Simulation summary

| compound | symmetry | experiment | theory | average volume per atom [Å³/atom] |
|---|---|---|---|---|
| As2Te2S | R-3m, No. 166 | - | r2SCAN+rVV10 | 25.6 |
| InAuNb6 | P4/mmm, No. 123 | - | r2SCAN | 18.3 |
| Ni4YAs2 | P4_2/mnm, No. 136 | - | LDA | 13.2 |
| CaBaNa | P4/nmm, No. 129 | - | r2SCAN+rVV10 | 48.4 |
| TiFe2O5 | P-1, No. 2 | TiFe2O5 (C2/c): volume = 10.43 Å³/atom (diffraction) | r2SCAN | 11.4 |
| V3BaO6 | Immm, No. 71 | - | r2SCAN | 11.8 |
| Zr8O8TeSe7 | R3 | - | r2SCANh | 16.8 |
| Ta2ZnO6 | Pbcn, No. 60 | volume = 11.32 Å³/atom (diffraction) | HSE06 | 11.4 |
| Pt3Ca2O8 | C2/m, No. 12 | Pt3Ca2O8 (R-3m): volume = 13.13 Å³/atom (diffraction) | r2SCAN | 13.1 |
| Ag2S | Cmcm, No. 63 | Ag2S (P21/c): volume = 18.95 Å³/atom (diffraction) | HSE06 | 22.4 |
| Zr3Te | I-4 | - | r2SCAN | 23.0 |
| BiGeTe3 | R-3, No. 148 | - | r2SCAN | 35.7 |
| ZnAlAsSe | Pmm2 | - | r2SCAN+rVV10 | 22.6 |
| NaB6 | Pm-3m, No. 221 | - | r2SCAN | 10.2 |
| ordered IrSn0.0625Si0.9375 | Cm, No. 8 | - | r2SCAN | 14.4 |
| Zr4BN2 | C2/m, No. 12 | - | r2SCAN | 14.8 |